[r²SCAN] HfTa2Mo (space group Immm): cell volume per atom = 18.3 A^3/atom
[r2SCAN+rVV10] C17H14ClNO (space group P21): cell volume per atom = 10.3 A^3/atom
[r2SCAN+rVV10] Hg2AuAlSe4 (space group I-42m): cell volume per atom = 26.4 A^3/atom
[r²SCAN] MnPdVSe4 (space group Cm): cell volume per atom = 20.3 A^3/atom
[r²SCAN] Ti2WZn (space group P4/mmm): cell volume per atom = 15.8 A^3/atom
[r²SCAN] ScZr2Ir3 (space group P4/mmm): cell volume per atom = 17.5 A^3/atom
[r²SCAN] La4ZnAl2 (space group R-3m): cell volume per atom = 30.4 A^3/atom
[r2SCAN+U] Ca2TiMoO6 (space group P21/c): cell volume per atom = 11.6 A^3/atom
[r2SCAN+rVV10] AcPdScTe3 (space group P21/m): cell volume per atom = 28.2 A^3/atom
[r2SCAN+rVV10] LaCmPo6 (space group Amm2): cell volume per atom = 34.7 A^3/atom
[r2SCAN+rVV10] Y6SnP2Te3 (space group C2/m): cell volume per atom = 27.0 A^3/atom
[r²SCAN] V2Ru5AlB2 (space group P4/mbm): cell volume per atom = 12.0 A^3/atom
[r²SCAN] Sr2AgIn8 (space group P4/mmm): cell volume per atom = 27.0 A^3/atom
[r2SCAN+rVV10] Mg2In2Te5 (space group P-3m1): cell volume per atom = 32.3 A^3/atom
[r²SCAN] Ta4Ru5Ge (space group P4/mmm): cell volume per atom = 15.3 A^3/atom
[r2SCAN+rVV10] NaTlCe2Te4 (space group P2/m): cell volume per atom = 35.4 A^3/atom
[r²SCAN] Ba3Mg7In4 (space group C2/m): cell volume per atom = 29.7 A^3/atom
[r²SCAN] In8SnBi2 (space group Immm): cell volume per atom = 28.7 A^3/atom
[r²SCAN] V12WSn3 (space group Pmmm): cell volume per atom = 14.9 A^3/atom
[r2SCAN+rVV10] TlBaI3 (space group R-3): cell volume per atom = 50.0 A^3/atom
[r²SCAN] SrAg3Cd2 (space group P6/mmm): cell volume per atom = 22.9 A^3/atom
[r2SCAN+rVV10] C12H28Cs2MgN12O22 (space group P-1): cell volume per atom = 9.6 A^3/atom
[r2SCAN+rVV10] C5H6ClN3O3 (space group P21/c): cell volume per atom = 9.9 A^3/atom [expt.: volume = 10.85 Å³/atom (299 K, diffraction)]
[r²SCAN] Ba5Pt2Au5 (space group C2/m): cell volume per atom = 30.2 A^3/atom